Simulation summary

Crystal	Symmetry	System	Method	Remark	V/N [Å³ per atom]	observed
InNbO4	Pnc2	-2.4% biaxial strain in the (001) plane	rMS-RPBEl	-	12.3	unstrained InNbO4 (P2/c): volume = 11.96 Å³/atom (diffraction)
InSSc$_3$	Pm-3m	-	r²SCAN	-	22.2	-
CrMo$_2$Ti	P4/mmm	-	r²SCAN	-	14.6	-
MgCu2SiS4	I-42m	+2.25% biaxial strain in the (001) plane	r2SCAN+D3(BJ)	-	18.5	unstrained MgCu2SiS4 (Pmn21): volume = 18.83 Å³/atom (293 K, diffraction)
α-aluminum fluoride	-	-	r2SCAN+D3(BJ)-ATM	-	10.6	volume = 10.92 Å³/atom (diffraction)
PtTi$_2$W	P4/mmm	-	EAM (force field)	-	16.6	-
CuNi$_4$Sc	F-43m	at a pressure of 2 GPa	MACE-MPA-0 (machine-learned potential)	-	12.6	-
AuCa$_2$	Cmce	+1% [100] uniaxial strain	r²SCAN	-	34.0	-
Mg$_2$TiO$_4$ (magnesium orthotitanate)	P-3m1	-	LDA	-	11.1	-
ReNCl4	I4	at 2 GPa	r2SCAN+rVV10	-	20.6	-
IrPt$_{10}$Rh	C2/m	under biaxial strain of +1.5% in the (001) plane	PET-MAD-S 1.6 (machine-learned potential)	-	15.3	-
As$_3$GaIn$_2$	Imm2	-	PBEsol	-	26.2	-
CuPdScSn	F-43m	-	r2SCAN+SOC	-	16.9	-
Ga3AlAs3N	R3m	-	r²SCAN	-	19.7	-
As$_4$B$_2$Ga$_3$Sb	Imm2	-	PET-OMat-S (machine-learned potential)	-	20.5	-
Nb$_4$Ti	Fmmm	-	PBEsol	-	17.3	-
PbCdSe2	P3m1	-	r2SCAN+rVV10	-	28.0	-
ZrZnCu	P-6m2	-	r²SCAN	-	15.8	-
rhombohedral lithium niobate	R3c	-	HSE06	-	10.5	volume = 10.62 Å³/atom (293 K, diffraction)
InGa5Se5S	Cm	-	rVV10	-	25.9	-
AlAs$_3$Ga$_2$	I-4m2	-	PET-OMat-S+D3(BJ) (machine-learned potential)	-	22.9	-
AgCuIn$_2$Te$_4$	I-4	at a pressure of 2 GPa	PET-OMat-S+D3(BJ) (machine-learned potential)	-	30.4	-
FeLiO$_6$SnZr	R3	-	OFR2	not the ground state; doubtful: the cell isn't fully relaxed	11.2	-
ZrNi2P2	I4/mmm	-1% biaxial strain in the (100) plane	HSE06	-	12.6	-
Ca$_4$PbTe$_5$	I4/mmm	at a pressure of 2 GPa	PET-OMAD-S (machine-learned potential)	-	30.3	-
C$_6$HfTa$_2$V$_3$	P4/mmm	-	optPBE-vdW	-	10.6	-
Al3As3Si3Se2S	P31m	-	r2SCAN+D3(BJ)	-	23.4	-
CrMoPt$_8$V$_2$	Fmmm	-	r²SCAN	not the ground state; doubtful	14.7	-
In2ZnZrN4	Pm	-	MACE-MPA-0 (machine-learned potential)	-	15.2	-
F$_3$InV	Pm-3m	under biaxial strain of -1% in the (111) plane	PBE0	-	14.7	-
NiSiO$_3$ (nickel metasilicate)	R-3	-0.75% [0001] uniaxial strain	r²SCAN	-	8.7	-
MgPt$_2$ScSr	I-4m2	-	HSE06	-	22.5	-